cubic K2RuOsO6 (No. 225); r2SCAN; ρ: 6.59 g/cm^3; cohesive energy: 4.73 eV atom⁻¹; total DOS at the Fermi energy: 0.29 per eV per atom
hexagonal Fe2P; r2SCAN; enthalpy of formation: -0.31 eV atom⁻¹; vs experiment: formation enthalpy -160.2 kJ/mol (298 K)
Y2MgGa2 (P4/mbm); r2SCAN; net magnetization: 0.00 μ_B/atom
rhombohedral Na4Co3FeO8 (No. 166); r²SCAN+U (remark: the magnetic order is undecided); largest atomic magnetic moment: 0.94 μ_B; spontaneous magnetization: 0.08 T; ferromagnetic stabilization energy relative to the lowest competing magnetic order: 0.0 meV per magnetic atom
trigonal KNaV2Cl6 (No. 149); r²SCAN+U; enthalpy of formation: -1.80 eV atom⁻¹
rhombohedral CuSn2P2 (No. 166); rev-vdW-DF2; enthalpy of formation: 0.04 eV atom⁻¹
perovskite BaZrS3 (No. 62); r2SCAN; calculated band-gap energy: 1.36 eV; vs experiment: band gap 1.81 eV (distorted perovskite, ceramic, 300 K, photoluminescence)
monoclinic LiCoAsO4 (No. 7); PBE; volume per atom: 13.2 Å^3/atom
tetragonal Cs2PdCl5 (No. 123); r2SCAN; net magnetization: 0.00 μ_B/atom
PtCu3 (Pm-3m); PBE; calculated band-gap energy: 0.00 eV; vs experiment: band gap 0 eV (ordered L1_2, metallic, no gap)
LiBaBr3 (P63/m); HSEsol; volume per atom: 26.8 Å^3/atom
KSi2N3 (C2/c); r2SCAN; volume per atom: 12.2 Å^3/atom
monoclinic LiYZrO4 (No. 13); r2SCAN; volume per atom: 13.7 Å^3/atom
trigonal Na3I2Cl (No. 164); HSE06; calculated minimum vertical gap between the valence and conduction bands: 4.44 eV
TiP (P63/mmc), no spin; r2SCAN; elastic shear modulus: 98 GPa; Young's modulus: 241 GPa
B20 RhSi (P213); PBE; ρ: 8.29 g/cm^3; ΔE vs. competing phases: 28 meV atom⁻¹; cohesive energy: 5.93 eV atom⁻¹; total DOS at the Fermi energy: 0.13 per eV per atom; vs experiment: density 8.51 g/cm³ (cubic)
orthorhombic La2O2(CN2) (No. 69); r2SCAN; enthalpy of formation: -2.25 eV atom⁻¹
cubic Be(CN)2 (No. 215); r2SCAN; ρ: 1.34 g/cm^3; ΔE vs. competing phases: 342 meV atom⁻¹; cohesive energy: 5.86 eV atom⁻¹
rhombohedral YInTe2 (No. 166); r²SCAN+rVV10; elastic shear modulus: 22.1 GPa; Young's modulus: 54 GPa
trigonal LiCoMoCl6 (No. 149); r²SCAN+rVV10; net magnetization: 0.00 μ_B/atom
1T-ZrS2 (P-3m1), start: r²SCAN; G₀W₀@r²SCAN; lowest direct E_g^QP (G0W0 from r2SCAN): 2.81 eV; E_g,dir − E_g (G0W0 on r2SCAN): 0.66 eV
rhombohedral PbPdCl6 (No. 166); DD-r²SCANH with spin-orbit coupling; DD-r2SCANH minimum direct gap minus fundamental gap: 0.00 eV
orthorhombic RbPd2AuS4 (No. 65); HSE06; calculated minimum vertical gap between the valence and conduction bands: 1.80 eV
tetragonal PbLa2S4 (No. 122); HSE06 with spin-orbit coupling; calculated band-gap energy: 2.54 eV